In6WO12 (R-3), under biaxial strain of -1.5% in the (0001) plane by DFT (PBEsol) → low-frequency dielectric constant 35.7
bismuth ferrite (Pm) by TM (remark: not the ground state) → maximum spin magnetic moment on a single atom 3.970 μ_B [measured: BiFeO3 (R3c): ordered moment 3.9 μB (for Fe, give or take 0.2, including the spin that spreads onto neighbouring oxygen, at 5 K, by inelastic neutron scattering, on a single crystal)]
Sb3AlAs4 (P3m1), on the lattice of In3AlAs4 by DFT (PBEsol) → D(E) averaged from about 0.2 eV below to about 0.2 eV above EF 0.501 states/eV per atom
CrPd4 (I4/m) by PBEsol+DMFT (remark: not the ground state) → long-time d-shell moment in the paramagnet (maximum over sites) 4.194 μ_B, largest instantaneous d-electron local moment 4.307 μ_B